Ga2PSb (Pm) by DFT (PBEsol) → formation energy from the elements -0.21 eV atom⁻¹
ordered Sn0.375Ge0.375Si0.25 (P3m1, no. 156) by DFT (PBE) → electronic density of states near the Fermi level (within about 0.4 eV) 0.087 states/eV per atom
HfTe3, neutral V_{Te} defect (next to 4 Hf) in a sheet, supercell of 32 atoms by DFT (PBE) (remark: doubtful) → electron work function 4.97 eV
AlN (Fm-3m) by DFT (PBE) → polycrystalline shear modulus in the Voigt-Reuss-Hill approximation 213.4 GPa, Young's modulus E in the Hill approximation 498.7 GPa, single-crystal elastic constant C11 419.5 GPa, single-crystal elastic constant C12 166.4 GPa, single-crystal elastic constant C44 302.8 GPa, Poisson's ratio from the Hill-averaged bulk and shear moduli 0.169 [experiment: AlN (P63mc): shear modulus 130.8 GPa, Young's modulus 320 GPa (ceramic, 170 W/m/K grade substrate), Poisson's ratio 0.25 (ceramic, hot-pressed)]
wolframite NiWO4 by DFT (PBEsol) (remark: not the ground state) → lattice parameter a 4.530 angstrom, b-axis length 5.624 angstrom, unit cell dimension c 4.893 angstrom, ρ_calc 8.166 g/cm^3, average nearest-neighbor distance ⟨dNN⟩ 1.878 angstrom, conventional unit cell angle β 90.13 deg [experiment: a = 4.599, b = 5.661, c = 4.907 Å (powder, on the paper's own axes)]
ordered ZnS0.6Te0.4 (100) (C2, no. 5), d_slab = 17.8 Å by DFT (PBE) → E_vac − E_CBM 3.95 eV
ScAlN2 (P3m1), (11-20) surface, 8.3 Å film by DFT (PBEsol) → IP 4.34 eV
TaWTe4 (P-6m2, no. 187) by optB88-vdW → electronic density of states near the Fermi level (within about 0.4 eV) 0.443 states/eV per atom
ordered W0.75Mo0.25S2 (P-6m2, no. 187), neutral V_{W} defect (site 2 of 2), vs. pure elements, 36 atoms/cell by DFT (LDA) (remark: doubtful: it includes the strain energy of another functional's geometry) → defect formation energy 6.03 eV
Hf2ZrS4Te2 (C2/m, no. 12) by vdW-DF-C09 → formation energy from the elements -1.50 eV atom⁻¹
Cu3VSeS3 (R3m) by DFT (PBE) → ρ_calc 4.193 g/cm^3, average nearest-neighbor distance ⟨dNN⟩ 2.265 angstrom, lattice parameter a 7.839 angstrom, unit cell dimension c 9.305 angstrom, mean separation ⟨d⟩ between sulfur and its 4 closest neighbors 2.283 angstrom, mean separation ⟨d⟩ between selenium and its 4 closest neighbors 2.422 angstrom
MnBi (10-10) (P63/mmc, no. 194), d_slab = 11.2 Å by DFT (PBE) → electronic density of states near the Fermi level (within about 0.2 eV) 0.497 states/eV per atom, spin polarization near EF -5.78 %, largest local magnetic moment (spin contribution) 3.662 Bohr magnetons
WGeSi (Cmmm, no. 65) by DFT (PBEsol) → lattice parameter a 4.609 angstrom, b-axis length 8.000 angstrom, unit cell dimension c 4.606 angstrom
MgPb2 (P-6m2, no. 187) by PET-OMAD-S (machine-learned potential) → atomic volume 27.3 Å^3/atom
sphalerite-type CdSe (110), d_slab = 6.5 Å by PBE+D4 → surface formation energy 0.46 J/m²
orthorhombic PtSi, Al_{Si} defect, doped with 25% aluminum by DFT (r2SCAN) → lattice parameter a 5.569 angstrom, b-axis length 3.612 angstrom, unit cell dimension c 6.025 angstrom, average nearest-neighbor distance at the 8-coordinate dopant site 2.625 angstrom, relative variation of the volume per atom 0.353 %
3R-GaSe by PBE+D3(BJ) → hole effective mass mh* harmonically averaged over directions 0.205 mₑ [experiment: GaSe (phase not stated): hole mass 0.5 m_e (density-of-states, approximate value, p-type, Hall constant)]
Li5NCl2 (11-20) (R-3m, no. 166), d_slab = 5.4 Å by DFT (PBEsol) → surface formation energy 0.48 J/m²
Ti2Mo2CN (I-4m2, no. 119), P_{N} defect, 1-in-5 replacement by WC → electronic density of states near the Fermi level (within about 0.4 eV) 0.682 states/eV per atom
HfZrN2 (P-6m2), (11-20) surface, 4.7 Å film by DFT (PBEsol) → electronic density of states near the Fermi level (within about 0.2 eV) 0.648 states/eV per atom
ordered MgSn0.5Ge0.5O3 (R3, no. 146) by MACE-MPA-0 (machine-learned potential) → polycrystalline shear modulus in the Voigt-Reuss-Hill approximation 85.04 GPa, Young's modulus E in the Hill approximation 216.2 GPa, frequency of the highest optical mode at Γ in the computed cell 638.4 1/cm, excess enthalpy over a mechanical mixture of R32 MgGeO3 and R32 MgSnO3 4.943 meV/atom, Poisson's ratio from the Hill-averaged bulk and shear moduli 0.271, longitudinal acoustic velocity (polycrystalline average) 7.246 km s⁻¹
rock-salt ScN (001) (Fm-3m, no. 225), d_slab = 11.3 Å by DFT (PBE) → surface formation energy 1.17 J/m²
Gd3Sc4InO12 (P3m1, no. 156) by DFT (PBE) → formation energy from the elements -3.10 eV atom⁻¹
alpha-GeTe (11-20), d_slab = 10.4 Å by DFT (PBEsol) → surface formation energy 0.40 J/m²
ordered AlP0.5Sb0.5 (R3m, no. 160), neutral P_{Al} defect (next to 1 P and 3 Sb), vs. pure elements, 28 atoms/cell by DFT (PBEsol) → defect formation energy 1.65 eV
ScSi2NbO8 (I-4m2) by DFT (PBEsol) → formation energy from the elements -3.01 eV atom⁻¹
Pt4Tl2P3I3 (P3m1, no. 156) by PET-OMAD-S (machine-learned potential) → atomic volume 22.8 Å^3/atom
Fe9Co7 (Pm-3m, no. 221), Al_{Co} defect (site 3 of 3), 1-in-14 replacement by DFT (PBE) → electronic density of states near the Fermi level (within about 0.4 eV) 0.650 states/eV per atom, spin polarization near EF -44.65 %, total magnetic moment per cell 70.71 Bohr magnetons, largest local magnetic moment (spin contribution) 2.772 Bohr magnetons
LuAl3N4 (P3m1), Cd substituting for Al (site 3 of 3), 16.7% Cd by DFT (PBEsol) → lattice parameter a 3.257 angstrom, unit cell dimension c 10.85 angstrom, average nearest-neighbor distance at the 4-coordinate dopant site 2.221 angstrom, relative variation of the volume per atom 5.245 %
GaS, sheet by DFT (LDA) → IP 5.95 eV
PtTa2S2Se4, nanosheet by DFT (PBEsol) (remark: doubtful) → electron work function 5.35 eV
ordered Ba0.5Sr0.5O, (11-20) slab, parent-cubic {110} orientation, thickness of about 8 Å, with replacement of the outermost barium by magnesium by DFT (PBE) → average nearest-neighbor distance ⟨dNN⟩ 2.192 angstrom, geometric thickness (center to center of the outermost atoms) 5.722 angstrom, dNN between a substituted site and the rest of the film 1.928 angstrom